Calculated properties

Compound, Symmetry, System, Method, Remark, Result, measured
AlBNP, P-6m2, -, optB86b-vdW, -, calculated Eg 0.83 eV, -
WSSe, -, "sheet, +4% uniaxial strain along a shortest lattice vector, other dimensions held", r²SCAN, -, ionisation energy 5.51 eV, -
ZnSiN₂, R3m, -1.2% equibiaxial strain in (0001), PET-OMat-S+D3(BJ) (machine-learned potential), -, E(ε) − E(0) 3.868 meV atom⁻¹; ⟨σ∥⟩ (tension positive) -4.910 GPa, -
ordered Ge₀.₂₅Si₀.₇₅, R3m, -0.75% equibiaxial strain in (0001), GGA-PBEsol, without LO-TO splitting, highest phonon wavenumber at q = 0 (without LO–TO splitting) 499 cm-1, "Ge0.25Si0.75 (diamond-type random alloy, Fd-3m): highest zone-centre phonon 502 cm⁻¹ (film, 300 K, Raman scattering)"
strontium tin titanium selenide (SrSnTi₂Se₆), P4/mmm, under an applied pressure of 6 GPa, GGA-PBE, -, dilatation ΔV/V -7.677 %, -
ordered Pd₂Ge₀.₇₅Si₀.₂₅, P6̄m2, -, r²SCAN, -, formation energy -0.40 eV/atom, -
ordered Si₀.₅Ge₀.₅, P3m1, +2% equibiaxial strain in (0001), HSE, -, calculated lowest direct bandgap 0.778 eV, -
ordered ZnS₀.₅Se₀.₅, P3m1, -1% equibiaxial strain in (0001), r²SCAN, without LO-TO splitting, highest phonon wavenumber at q = 0 (without LO–TO splitting) 308 cm-1, -
ruthenium cobalt nickel silicide (RuCoNi₂Si₈), Cmmm, -, GFN1-xTB (tight binding), -, frequency of the lowest Γ-point optical mode (negative values denote imaginary frequencies) -85.74 cm-1, -
titanium ruthenium silicide (TiRuSi), Pnma, -, WC, -, volume 14.3 Å3/atom, TiRuSi (Ima2): volume 14.16 Å³/atom (diffraction)
molybdenum iron boride (MoFe₂B₄), Immm, "+2.25% (100) biaxial strain, out-of-plane dimension fixed", PET-OMat-S (machine-learned potential), -, E(ε) − E(0) 16.89 meV atom⁻¹; ⟨σ∥⟩ (tension positive) 13.72 GPa, -
CoPdNi intermetallic, P3m1, -3% equibiaxial strain in (112̄0), GGA-PBE, -, unit-cell parameter a 2.593 Å; lattice parameter c 6.107 Å; crystallographic density Dx 10.16 g cm⁻³; ⟨dNN⟩ 2.451 Å; smallest first-neighbour distance of nickel 2.388 Å; d_max from Ni to its first coordination shell 2.711 Å, -
fluorite TiO2, Fm-3m, -, DFT-LDA, -, Voigt-Reuss-Hill Poisson ratio ν_VRH 0.355, TiO2 (phase not stated): Poisson's ratio 0.268 (single crystal)
ordered Zn₂Sn₀.₅Si₀.₅O₄, I4̄, -0.5% equibiaxial strain in (110), HSE06@PBE, -, calculated lowest direct bandgap 3.645 eV, -
In2PSb, P3m1, +0.5% biaxial strain in the (11-20) plane, GGA-PBEsol, -, calculated Eg 0.00 eV, -
ordered Hf₀.₇₅Zr₀.₂₅O₂, Cmmm, under an applied pressure of 5 GPa, r²SCAN, -, d_max from Hf to its first coordination shell 2.175 Å; dilatation ΔV/V -1.750 %, -
Ti₂W₃ intermetallic, C2/m, -, AM05, -, "near-Fermi-level density of states (DOS, window half-width ≈ 0.2 eV) 1.097 states/eV per atom", -
K₅AuO₂I₂, Pbam, -, GGA-PBEsol, -, volume 27.0 Å3/atom, volume 27.84 Å³/atom (diffraction)
In₂B₃Sb₅, R3m, -, PET-OMat-S (machine-learned potential), -, formation energy 0.39 eV/atom, -
C15 ZrV₂, -, +1.2% equibiaxial strain in (001), r²SCAN, without LO-TO splitting, highest phonon wavenumber at q = 0 (without LO–TO splitting) 223 cm-1, -
PdCd₃ intermetallic, Pm3̄m, -, r2SCAN+rVV10, -, "near-Fermi-level density of states (DOS, window half-width ≈ 0.2 eV) 0.290 states/eV per atom", -
indium sulfide (In₆S₇), P2₁/m, under an applied pressure of 6 GPa, GGA-PBEsol, -, volume 20.4 Å3/atom, In6S7 (P21/m) at ambient pressure: volume 22.86 Å³/atom (diffraction)
sodium copper iodide (Na₃CuI₄), R3̄m, under an applied pressure of 1 GPa, r²SCAN, -, calculated Eg 2.29 eV, -
Y3Fe5GeO14, P3, -, PBE+U, -, highest spin moment of any atom 4.250 Bohr magnetons, -